Computed values

r2SCAN+U run on monoclinic PbMg7Ni16O32 in C2, No. 5 finished: compression modulus = 165 GPa
r²SCAN run on tetragonal Ti4TaGe3 in I4/mcm, No. 140 finished: compression modulus = 151 GPa
r2SCAN+U run on stoiberite (Cu5V2O10) finished: compression modulus = 58 GPa
r2SCAN+rVV10 run on tetragonal RhAu8 in I4/mmm, No. 139 finished: compression modulus = 176 GPa
r2SCAN+rVV10 run on tetragonal Si2H2S3 in P-421c, No. 114 finished: compression modulus = 13 GPa
r2SCAN+rVV10 run on monoclinic Li3Ba2TaN4 in C2/c, No. 15 finished: compression modulus = 68 GPa
r2SCAN+rVV10 run on tetragonal Nb3Ga in P42/n, No. 86 finished: compression modulus = 175 GPa [measured: Nb3Ga (Pm-3n): bulk modulus 198 GPa (powder)]
r2SCAN+rVV10 run on triclinic ZnIn3AsSe4 in P1, No. 1 finished: compression modulus = 37 GPa
r²SCAN run on hexagonal CaNi3Al2 in P6/mmm, No. 191 finished: compression modulus = 116 GPa
r²SCAN run on orthorhombic Ba2CuO3 in Immm, No. 71 finished: compression modulus = 91 GPa
r2SCAN+U run on monoclinic SnV4O12 in C2, No. 5 finished: compression modulus = 45 GPa
r²SCAN run on tetragonal Cu4Hg8AuGa3S16 in I-4, No. 82 finished: compression modulus = 69 GPa
r²SCAN run on VSi2 in Cmcm finished: compression modulus = 161 GPa [measured: VSi2 (P6222): bulk modulus 167.2 GPa (single crystal, Hill average of measured single-crystal elastic constants)]
r2SCAN+U run on hexagonal PbNi6Mn2Te3O18 in P63/m, No. 176 finished: compression modulus = 156 GPa
r2SCAN+rVV10 run on orthorhombic calcium orthogermanate in Pbam, No. 55 finished: compression modulus = 147 GPa
r²SCAN run on Sr4Al2O6(O2) in P21/c finished: compression modulus = 81 GPa